{"compound": "Bi2(SeO3)3", "space_group": "P21/c", "method": "r²SCAN", "Bi root mean square displacement (1D RMSD) at 0 K [Å]": 0.035, "Se root mean square displacement (1D RMSD) at 0 K [Å]": 0.041, "O root mean square displacement (1D RMSD) at 0 K [Å]": 0.066}
{"compound": "Ag2In2Te3Se", "space_group": "C2", "method": "r2SCAN with spin–orbit coupling", "remark": "The undoped crystal's own electrons and holes change the coefficient by 10 μV/K or more up to 10¹⁸ per cm³ at 600 K and up to 10¹⁹ at 900 K, and the second set's often at heavier doping and lower temperature too. Those values, of which some even have their sign reversed, hang on the gap, and on giving electrons and holes the same relaxation time. r2SCAN usually makes a gap too narrow. HSE06 gives these bands a gap of 0.79 eV", "S (undoped, τ ∝ 1/DOS, 300 K) [μV/K]": -650, "S (undoped, τ ∝ 1/DOS, 600 K) [μV/K]": -317, "S (undoped, τ ∝ 1/DOS, 900 K) [μV/K]": -206}
{"compound": "HfCl4", "space_group": "P2/c", "method": "r2SCAN+rVV10", "isochoric specific heat capacity (298 K) [J/(g K)]": 0.360}
{"compound": "TmAgTe2", "space_group": "No. 113", "method": "r2SCAN+rVV10", "remark": "without LO-TO splitting", "highest phonon wavenumber at q = 0 (without LO–TO splitting) [1/cm]": 154}
{"compound": "Mg6CdZnO8", "space_group": "No. 123", "method": "r²SCAN", "total (electronic + ionic) dielectric constant": 14}
{"compound": "half-Heusler TmPtSb", "system": "calculated at 600 K", "method": "r²SCAN", "cubic anharmonic force as a percentage of the harmonic force at classical thermal displacements": 22, "four-phonon percentage of the total scattering rate of heat-carrying phonons": 14, "percentage contribution of tunneling to thermal conductivity": 2}
{"compound": "MgHg2CdSe4", "space_group": "No. 121", "system": "holes", "method": "r2SCAN with spin–orbit coupling", "remark": "The undoped crystal's own electrons and holes change the coefficient by 10 μV/K or more up to 10¹⁸ per cm³ at 600 K and up to 10¹⁹ at 900 K, and the second set's often at heavier doping and lower temperature too. Those values, of which some even have their sign reversed, hang on the gap, and on giving electrons and holes the same relaxation time. r2SCAN usually makes a gap too narrow. HSE06 gives these bands a gap of 1.03 eV", "maximum power factor per unit relaxation time (PF/τ) for Seebeck magnitudes ≥ 100 μV/K at 300 K [×10¹⁰ W/(m K² s)]": 7.3}
{"compound": "Sr5Bi3F", "space_group": "No. 140", "system": "calculated at 300 K", "method": "r2SCAN+rVV10", "phonon thermal conductivity along the a axis [W/m-K]": 0.70, "LTC along the b-axis [W/m-K]": 0.70, "c-axis lattice thermal conductivity [W/m-K]": 0.78}
{"compound": "BaCu2SnS4", "space_group": "No. 5", "system": "n-type carriers", "method": "HSE06 with spin–orbit coupling", "absolute Seebeck coefficient S(T = 600 K) at doping level N = 1e+18 cm⁻³ [μV/K]": -455, "absolute Seebeck coefficient S(T = 600 K) at doping level N = 1e+19 cm⁻³ [μV/K]": -261, "absolute Seebeck coefficient S(T = 600 K) at doping level N = 1e+20 cm⁻³ [μV/K]": -100, "absolute Seebeck coefficient S(T = 600 K) at doping level N = 1e+21 cm⁻³ [μV/K]": -39}
{"compound": "AgMgGaF6", "space_group": "No. 163", "system": "n-type carriers", "method": "r2SCAN with spin–orbit coupling", "absolute Seebeck coefficient S(T = 600 K) at doping level N = 1e+18 cm⁻³ [μV/K]": -501, "absolute Seebeck coefficient S(T = 600 K) at doping level N = 1e+19 cm⁻³ [μV/K]": -305, "absolute Seebeck coefficient S(T = 600 K) at doping level N = 1e+20 cm⁻³ [μV/K]": -132}
{"compound": "Ba2CaTeO6", "space_group": "No. 225", "system": "holes", "method": "r2SCAN with spin–orbit coupling", "maximum S²σ/τ at 300 K [×10¹⁰ W/(m K² s)]": 33, "maximum S²σ/τ at 600 K [×10¹⁰ W/(m K² s)]": 54, "maximum S²σ/τ at 900 K [×10¹⁰ W/(m K² s)]": 61}
{"compound": "Zn2FeCr3O8", "space_group": "No. 166", "method": "r2SCAN+U and HSE06", "wavenumber of the highest-lying longitudinal polar phonon [1/cm]": 699}
{"compound": "ε-FeO(OH)", "method": "r2SCAN+U", "remark": "without LO-TO splitting", "highest phonon wavenumber at q = 0 (without LO–TO splitting) [1/cm]": 3057, "experimental value": "FeO(OH) (Pnma): highest zone-centre phonon = 3130 cm⁻¹ (powder, infrared)"}
{"compound": "Ba2MgSbAs", "space_group": "No. 36", "system": "calculated at 300 K", "method": "r2SCAN+rVV10", "cubic anharmonic force as a percentage of the harmonic force at classical thermal displacements": 18, "four-phonon percentage of the total scattering rate of heat-carrying phonons": 8, "percentage contribution of tunneling to thermal conductivity": 6}
{"compound": "benitoite-type BaSi4O9", "method": "r²SCAN", "mean αL (100 K) [×10⁻⁶ K⁻¹]": 1.0, "mean αL (200 K) [×10⁻⁶ K⁻¹]": 2.1, "mean αL (300 K) [×10⁻⁶ K⁻¹]": 3.0, "mean αL (400 K) [×10⁻⁶ K⁻¹]": 3.7, "mean αL (500 K) [×10⁻⁶ K⁻¹]": 4.1, "mean αL (700 K) [×10⁻⁶ K⁻¹]": 4.6}
{"compound": "SrCuCrS3", "space_group": "No. 11", "system": "calculated at 600 K", "method": "r²SCAN", "median heat-carrier speed in the most thermally conductive direction [km s⁻¹]": 2.0, "median relaxation time τ of the heat carriers in the direction of maximum thermal conductivity [ps]": 3.5}
{"compound": "La8As3SeS4", "space_group": "No. 166", "method": "r²SCAN", "resistivity ρa at T = 300 K [μΩ·cm]": 29, "c-axis resistivity at 300 K [μΩ·cm]": 24}
{"compound": "MgZn7O8", "space_group": "No. 156", "method": "r²SCAN", "u_rms of Mg along c at 298 K [Å]": 0.087, "u_rms of Mg perpendicular to c at 298 K [Å]": 0.081, "u_rms of Zn along c at 298 K [Å]": 0.089, "u_rms of Zn perpendicular to c at 298 K [Å]": 0.085, "u_rms of O along c at 298 K [Å]": 0.086, "u_rms of O perpendicular to c at 298 K [Å]": 0.083}
{"compound": "CaInAlS4", "space_group": "Cmcm", "method": "r²SCAN", "ν of the strongest IR band [1/cm]": 426, "intensity of the strongest IR band [km/mol]": 624, "total intensity of the IR-active modes [km/mol]": 2988, "wavenumber of the highest-lying longitudinal polar phonon [1/cm]": 502}
{"compound": "Ag2MnSiS4", "space_group": "No. 121", "method": "r2SCAN and HSE06", "electronic dielectric constant": 5.39, "ionic dielectric constant": 2.48, "real part of the refractive index": 2.32, "birefringence δ": 0.076, "sub-bandgap reflectance": 0.158, "electronic polarisability [Å³ per formula unit]": 24.3}
{"compound": "Ba2Mg2Sb3", "space_group": "No. 12", "system": "holes", "method": "r2SCAN with spin–orbit coupling", "remark": "The undoped crystal's own electrons and holes change the coefficient by 10 μV/K or more up to 10¹⁸ per cm³ at 600 K and up to 10¹⁹ at 900 K, and the second set's often at heavier doping and lower temperature too. Those values hang on the gap, and on giving electrons and holes the same relaxation time. r2SCAN usually makes a gap too narrow. HSE06 gives these bands a gap of 0.68 eV", "maximum S²σ/τ at 300 K [×10¹⁰ W/(m K² s)]": 6.8, "maximum S²σ/τ at 600 K [×10¹⁰ W/(m K² s)]": 12, "maximum S²σ/τ at 900 K [×10¹⁰ W/(m K² s)]": 15}
{"compound": "CdS", "space_group": "No. 186", "method": "r²SCAN", "slope of the VB edge energy vs. temperature at T = 300 K in a fixed cell [meV/K]": 0.21, "VBM ZPR (fixed lattice) [meV]": 51, "valence band edge shift at 300 K (fixed lattice) [meV]": 97}
{"compound": "U2IrC2", "space_group": "No. 139", "method": "r²SCAN", "magnetic moment [μB per atom]": 0.5}
{"compound": "BaSm2NiO5", "space_group": "No. 71", "system": "calculated at 300 K", "method": "r2SCAN+U", "frequency below which phonons contribute 50% of κL [1/cm]": 66, "frequency below which phonons contribute 90% of κL [1/cm]": 280}
{"compound": "rock-salt SrO", "space_group": "Fm-3m", "system": "at 600 K", "method": "r²SCAN", "phonon thermal conductivity [W/m-K]": 5.8, "lattice thermal conductivity κl in the absence of isotopic disorder [W/m-K]": 5.8, "phonon thermal conductivity for a grain size of 100 nm [W/m-K]": 3.6, "thermal diffusivity due to phonons [mm²/s]": 2.5, "volumetric heat capacity at constant volume [MJ/(m³ K)]": 2.35, "specific-heat-weighted anharmonic phonon linewidth in percent of frequency": 6.8}
{"compound": "SrHfTeO6", "space_group": "No. 163", "method": "r²SCAN", "αe": 2.74, "binding energy of the electron polaron [meV]": 162, "electron polaron mass [mₑ]": 1.2, "hole Fröhlich coupling constant": 5.81, "mean LO phonon frequency ωLO [meV]": 58}
{"compound": "CrAsTe", "space_group": "No. 29", "system": "calculated at 600 K", "method": "r²SCAN", "phonon thermal conductivity along the a axis [W/m-K]": 6.8, "LTC along the b-axis [W/m-K]": 6.3, "c-axis lattice thermal conductivity [W/m-K]": 7.1}
{"compound": "HfMo2O8", "space_group": "No. 164", "system": "n-type carriers", "method": "r2SCAN with spin–orbit coupling", "absolute Seebeck coefficient S(T = 900 K) at doping level N = 1e+18 cm⁻³ [μV/K]": -724, "absolute Seebeck coefficient S(T = 900 K) at doping level N = 1e+19 cm⁻³ [μV/K]": -526, "absolute Seebeck coefficient S(T = 900 K) at doping level N = 1e+20 cm⁻³ [μV/K]": -330, "absolute Seebeck coefficient S(T = 900 K) at doping level N = 1e+21 cm⁻³ [μV/K]": -152}
{"compound": "alpha-NaCuPO4", "method": "r2SCAN and HSE06", "total (electronic + ionic) dielectric constant": 7}
{"compound": "YbMgGa4", "space_group": "No. 187", "method": "PBEsol with spin–orbit coupling", "ħω_p [eV]": 3.1, "r.m.s. band velocity at the Fermi level [×10⁶ m/s]": 0.44, "electronic density of states N(EF) for both spin directions [per eV per atom]": 0.34, "electron–phonon coupling constant λ": 0.17, "transport EPC parameter": 0.18, "phonon energy at 50% of the integrated transport EPC strength λtr [meV]": 13}
{"compound": "La2O3", "space_group": "No. 167", "system": "n-type carriers", "method": "HSE06 with spin–orbit coupling", "absolute Seebeck coefficient S(T = 600 K) at doping level N = 1e+18 cm⁻³ [μV/K]": -517, "absolute Seebeck coefficient S(T = 600 K) at doping level N = 1e+19 cm⁻³ [μV/K]": -322, "absolute Seebeck coefficient S(T = 600 K) at doping level N = 1e+20 cm⁻³ [μV/K]": -149, "absolute Seebeck coefficient S(T = 600 K) at doping level N = 1e+21 cm⁻³ [μV/K]": -91}
{"compound": "La3TiAs5", "space_group": "No. 193", "method": "HSE06 with spin–orbit coupling", "S (undoped, τ ∝ 1/DOS, 300 K) [μV/K]": -7, "S (undoped, τ ∝ 1/DOS, 600 K) [μV/K]": 12, "S (undoped, τ ∝ 1/DOS, 900 K) [μV/K]": 24}